{"formula": "Ni₁₂Ag₃Sn", "sg": "P4/mmm, No. 123", "xc": "MACE-MPA-0 (machine-learned potential)", "formation enthalpy [eV/atom]": 0.14}
{"formula": "Pt3Fe3Cu2", "sg": "Cmmm", "xc": "HSE06", "average volume per atom [Å^3/atom]": 13.7}
{"formula": "BaSc₄O₇", "sg": "Pmmn, No. 59", "xc": "PBEsol", "formation enthalpy [eV/atom]": -3.43}
{"formula": "Ba₄Ta₂O₉", "sg": "P6₃/m, No. 176", "case": "+2.4% [11̄00] uniaxial strain", "xc": "HSE06", "calculated bandgap energy [eV]": 5.54}
{"formula": "CoPtPdNi5", "sg": "P4/mmm", "case": "+0.5% uniaxial strain along [110]", "xc": "SevenNet-l3i5 (machine-learned potential)", "strain energy per atom [meV atom⁻¹]": 0.140, "uniaxial stress σ (positive in tension) [GPa]": 0.754}
{"formula": "Kr (krypton)", "sg": "P6₃/mmc, No. 194", "xc": "HSE06+D3", "remark": "doubtful: two programs disagree under rVV10", "average volume per atom [Å^3/atom]": 57.6}
{"formula": "K₂CuCl₃ (potassium trichlorocuprate(I))", "sg": "I4/mmm, No. 139", "xc": "r2SCAN", "formation enthalpy [eV/atom]": -1.51}
{"formula": "Co2Ga2Ge", "sg": "P-3m1", "case": "+2% biaxial strain in the (0001) plane, other dimensions held", "xc": "N12", "electronic density of states near the Fermi level (within about 0.2 eV) [states/eV per atom]": 0.697, "strain energy per atom [meV atom⁻¹]": 11.45, "⟨σ_∥⟩ (tension positive) [GPa]": 6.853}
{"formula": "ScRh₄Al₃", "sg": "Pmmm, No. 47", "xc": "MS-PBEl", "calculated bandgap energy [eV]": 0.00}
{"formula": "SrPdSb₂O₆", "sg": "R3, No. 146", "case": "fixed SrPdBi₂O₆ cell", "xc": "r2SCAN", "average nearest-neighbor distance [Å]": 2.061, "avg. NN distance at the Sb site (6 neighbors) [Å]": 2.379}
{"formula": "K₆AsBi", "sg": "P6̄m2, No. 187", "case": "ε_biax = -1% in the (101̄0) plane", "xc": "TPSS", "calculated minimum vertical band gap [eV]": 0.222}
{"formula": "Ag₂FeCuP₂O₈", "sg": "P4̄, No. 81", "xc": "revPBE0", "remark": "doubtful: it relaxed to a cell whose proportions differ from the given one's by over 8%", "average volume per atom [Å^3/atom]": 14.5}
{"formula": "CsTlRuF₆", "sg": "F4̄3m, No. 216", "xc": "r2SCAN", "electronic density of states near the Fermi level (within about 0.2 eV) [states/eV per atom]": 0.911, "spin polarisation of the electronic states near the Fermi level [%]": -100, "largest atomic spin magnetic moment [Bohr magnetons]": 1.552}
{"formula": "Cd₅HgS₃TeSe₂", "sg": "Cm, No. 8", "xc": "Stillinger-Weber (force field)", "average volume per atom [Å^3/atom]": 27.2}
{"formula": "Pt (platinum)", "experimental value": "shear modulus = 61 GPa (polycrystal, 291 K, pure, cast), Young's modulus = 170 GPa (polycrystal, wire), C11 = 348.7 GPa (single crystal, 300 K, inelastic X-ray scattering), C12 = 250.7 GPa (cubic, single crystal)", "xc": "PBEsol", "electronic density of states near the Fermi level (within about 0.2 eV) [states/eV per atom]": 1.794, "mean magnitude of the group velocity on the Fermi surface [10⁵ m/s]": 4.367, "Voigt–Reuss–Hill shear modulus [GPa]": 66.20, "VRH Young's modulus [GPa]": 184.6, "elastic tensor component C11 [GPa]": 359.0, "elastic tensor component C12 [GPa]": 256.1}
{"formula": "Sr₄InSi₃", "sg": "Pmm2, No. 25", "xc": "r2SCAN", "volumetric mass density [g/cm³]": 3.810, "average nearest-neighbor distance [Å]": 2.973, "cell length a [Å]": 4.254, "length of lattice vector b [Å]": 4.838, "cell length c [Å]": 11.64, "avg. NN distance at the In site (2 neighbors) [Å]": 2.695}
{"formula": "RhPdAs", "sg": "P4/nmm, No. 129", "case": "+1.6% [100] uniaxial strain", "xc": "LAK", "electronic density of states near the Fermi level (within about 0.2 eV) [states/eV per atom]": 0.149}
{"formula": "GeC (germanium carbide)", "sg": "P3m1, No. 156", "case": "at 4 gigapascals", "xc": "GFN1-xTB (tight binding)", "average volume per atom [Å^3/atom]": 12.1}
{"formula": "Zr₂CoIn₈", "sg": "P4/mmm, No. 123", "xc": "rVV10", "electronic density of states near the Fermi level (within about 0.4 eV) [states/eV per atom]": 0.472}
{"formula": "Na₂GaI₃", "sg": "C2/c, No. 15", "xc": "PBEsol", "hole effective mass (harmonic mean over directions) [mₑ]": 0.576, "energy relative to the Immm ordering [meV atom⁻¹]": -0.294}
{"formula": "C₂₄H₁₆F₄I₂N₂", "sg": "P1̄, No. 2", "experimental value": "volume = 11.66 Å³/atom (173 K, diffraction)", "xc": "PET-OMat-S+D3(BJ) (machine-learned potential)", "average volume per atom [Å^3/atom]": 11.5}
{"formula": "Pt₃TeSe₃S₂", "sg": "Cm, No. 8", "case": "ε_biax = -1.5% in the (010) plane", "xc": "r2SCAN", "electronic density of states near the Fermi level (within about 0.2 eV) [states/eV per atom]": 0.164}
{"formula": "Co₇Sn", "sg": "Fm3̄m, No. 225", "xc": "MACE-MPA-0 (machine-learned potential)", "average volume per atom [Å^3/atom]": 12.0}
{"formula": "Ta4Mo3Ir", "sg": "Pmmm", "case": "+2.4% biaxial strain in the (001) plane", "xc": "PBEsol", "average volume per atom [Å^3/atom]": 16.6}
{"formula": "Ca₃Ag₃BiP₂", "sg": "P6̄, No. 174", "xc": "LDA", "elastic tensor component C44 [GPa]": 42.55, "ν (Hill average)": 0.268, "v_L (polycrystal) [km/s]": 4.474, "polycrystalline transverse sound velocity [km/s]": 2.517, "Debye temperature from elastic constants [K]": 304.4}
{"formula": "Ti3Co2Cu3", "sg": "P-62m", "xc": "r2SCAN", "electronic density of states near the Fermi level (within about 0.2 eV) [states/eV per atom]": 0.569}
{"formula": "FeCo4Si", "sg": "C2/m", "case": "on the lattice of FeCo4Ga", "xc": "PBEsol", "electronic density of states near the Fermi level (within about 0.2 eV) [states/eV per atom]": 0.898, "spin polarisation of the electronic states near the Fermi level [%]": -50.68, "largest atomic spin magnetic moment [Bohr magnetons]": 2.632}
{"formula": "CuHg₂GaTe₄", "sg": "I4̄, No. 82", "xc": "PBEsol", "elastic tensor component C44 [GPa]": 26.42, "ν (Hill average)": 0.326, "v_L (polycrystal) [km/s]": 3.214, "polycrystalline transverse sound velocity [km/s]": 1.631, "Debye temperature from elastic constants [K]": 174.4}
{"formula": "VFe", "sg": "Imma, No. 74", "xc": "PET-OMat-S (machine-learned potential)", "formation enthalpy [eV/atom]": -0.09}
{"formula": "YFeIn", "sg": "C2/m", "xc": "PBEsol", "electronic density of states near the Fermi level (within about 0.2 eV) [states/eV per atom]": 0.752, "spin polarisation of the electronic states near the Fermi level [%]": 23.86, "Voigt–Reuss–Hill shear modulus [GPa]": 43.21, "VRH Young's modulus [GPa]": 110.8, "largest atomic spin magnetic moment [Bohr magnetons]": 0.601, "ν (Hill average)": 0.282}
{"formula": "Mg₂TiO₄ (dimagnesium titanate)", "sg": "P3̄m1, No. 164", "xc": "PBEsol", "average volume per atom [Å^3/atom]": 11.3}
{"formula": "AgCu₄S₄", "sg": "P3̄m1, No. 164", "xc": "r2SCAN", "volumetric mass density [g/cm³]": 5.377, "average nearest-neighbor distance [Å]": 2.273, "cell length a [Å]": 3.805, "cell length c [Å]": 12.07, "avg. NN distance at the Ag site (12 neighbors) [Å]": 2.899}